- GaTaO4 (space group Cmmm): mBJ calculated band gap in mBJ 3.61 eV [experiment: GaTaO4 (P2/c): band gap 4.61 eV (powder, diffuse reflectance)]
- Ba₂CuGaS₄ (space group Fddd): PBE calculated least direct gap 2.19 eV
- Cr3FeP4 (space group P21): r2SCAN largest atomic moment 2.28 μB, magnetisation 0.24 T, size of the spin polarisation at Fermi level 22 %, lead of parallel spins over the best other order -16 meV per magnetic atom
- V₂ReRu (space group Fm3̄m): r2SCAN largest atomic moment 0.44 μB, magnetisation 0.14 T, size of the spin polarisation at Fermi level 56 %, lead of parallel spins over the best other order 5 meV per magnetic atom
- LaOs₂Al₂B (space group P4/mmm): r2SCAN density 9.59 g/cm³, energy above competing phases -31 meV/atom, states at Fermi level 0.306 per eV per atom
- RaHfO₃ (space group Pm3̄m): DD-r²SCANH with spin-orbit coupling excess of the least direct gap over the band gap by DD-r2SCANH 0.00 eV
- BiCrO3 (space group C2): PBE+U largest atomic moment 2.26 μB, magnetisation 0.37 T, lead of parallel spins over the best other order 3 meV per magnetic atom [experiment: BiCrO3 (C2/c): saturation moment per atom 0.01 μB (in a saturating field, approximate weak net moment of antiferromagnet, below 120 K); BiCrO3 (monoclinic distorted perovskite, C2/c): ordered moment 2.55 μB (powder, for Cr, neutron diffraction)]
- Cs₂Ce(PO₄)₂ (space group P3̄m1), compare: mixture: RPBE band gap in RPBE 1.33 eV
- Cr6GaGe (space group Pm-3), no spin: r2SCAN energy of formation 0.11 eV per atom
- LiF·2H₂O (space group Pna2₁): r2SCAN volume 8.7 Å³ per atom
- BaP2N4 (space group P-31m): an estimate of Eu²⁺'s light (r²SCAN+U ΔSCF and a learned potential's force constants, scaled to measurement) estimated energy of Eu²⁺'s 5d-4f emission 2.91 eV
- MgWO₄ (space group C2/m): PBE volume 19.9 Å³ per atom [experiment: MgWO4 (P2/c): volume 10.98 Å³/atom (diffraction)]
- RbAuBr₂ (space group I4̄2m): HSE06 calculated least direct gap 3.94 eV
- CsIrSe2 (space group R-3m): HSE06 calculated least direct gap 2.12 eV
- HfCuAl (space group Cmcm): r2SCAN largest atomic moment 0.48 μB, magnetisation 0.22 T, size of the spin polarisation at Fermi level 5 %, lead of parallel spins over the best other order 2 meV per magnetic atom
- Li₂LaGaS₄ (space group I4̄2m): r2SCAN volume 20.0 Å³ per atom
- K₄W₂O₆S₂·3H₂O (space group C2/c): r²SCAN+rVV10 density 3.34 g/cm³, energy above competing phases -1 meV/atom, cohesive energy 4.57 eV/atom
- MnFeBe₄ (space group F4̄3m): r2SCAN density 4.66 g/cm³, energy above competing phases 21 meV/atom, cohesive energy 4.06 eV/atom, states at Fermi level 0.33 per eV per atom
- Rb₃ScF₆ (space group Fm3̄m): HSE06 calculated band gap 8.17 eV
- brownmillerite Sr₂Co₂O₅ (space group Pnma): r²SCAN+U net moment 0.00 μB per atom
- FeGaF₆ (space group R3̄): r²SCAN+U net moment 0.00 μB per atom
- LiSrSb (space group P63/mmc): LAK volume 29.1 Å³ per atom [experiment: LiSrSb (Pnma): volume 27.29 Å³/atom (diffraction)]
- VF₂ (space group P3̄m1): r²SCAN+rVV10 largest atomic moment 2.25 μB, magnetisation 0.00 T, lead of parallel spins over the best other order -16 meV per magnetic atom
- VMnCo₂C (space group P4/mmm): a learned potential, which relaxed it where DFT didn't volume, as a learned potential alone relaxes it 10.77 Å³ per atom, formation energy, as a learned potential alone relaxes it -0.132 eV per atom, energy above rivals, as a learned potential alone relaxes it 119 meV per atom